Simulation summary

Measurements on FeCO3 (R-3c) find a bulk modulus of 117 GPa (siderite, 300 K). Within r2SCAN+rVV10, under hydrostatic pressure, calcite-type FeCO₃ is found to have a bulk modulus K of 125 GPa.
Measurements on Re2C (P63/mmc) find a bulk modulus of 375 GPa (single crystal, single-crystal XRD under compression). Re₂C (#194) was studied in optB88-vdW, where its bulk modulus K equals 396 GPa.
In the lab, NdPO4 (P21/c) shows a bulk modulus of 127 GPa (polycrystal). monazite NdPO₄ was studied in RPBE, Reuss's bound, as under hydrostatic pressure, where its bulk modulus K equals 89 GPa.
Rb₂CuCl₄ (#64) was studied in BEEF-vdW, where its bulk modulus K equals 14 GPa.
When NaSi3BO8 (P-1) is measured, the bulk modulus is 68.7 GPa (triclinic feldspar, B ordered in T1o, high-pressure powder X-ray diffraction). Within r2SCAN+rVV10, NaSi₃BO₈ (#2) is found to have a bulk modulus K of 79 GPa.
When Na2S (Fm-3m) is measured, the bulk modulus is 49.4 GPa (antifluorite). Within PBE+D3, antifluorite Na2S (Fm-3m) is found to have a bulk modulus K of 32 GPa.
In experiments on In (I4/mmm), the bulk modulus is 39.6 GPa (isothermal). Within vdW-DF2, body-centered tetragonal In is found to have a bulk modulus K of 20 GPa.
NbSe₃ (#11) was studied in BEEF-vdW, Reuss's bound, as under hydrostatic pressure, where its bulk modulus K equals 17 GPa.
Experiment gives InTaO4 (P2/c) a bulk modulus of 179 GPa (powder, X-ray diffraction under pressure). wolframite-type InTaO₄ was studied in vdW-DF2, where its bulk modulus K equals 155 GPa.
In the lab, TbB4 (P4/mbm) shows a bulk modulus of 176.1 GPa (powder, 295 K, diamond-cell XRD to 10 GPa). TbB₄ (#127) was studied in AM05, where its bulk modulus K equals 188 GPa.
Within r2SCANh, BaMnF₄ (#36) is found to have a bulk modulus K of 59 GPa.
Experimentally, ZrB2 (P6/mmm) has a bulk modulus of 218 GPa. AlB2-type ZrB₂ was studied in SCAN, where its bulk modulus K equals 244 GPa.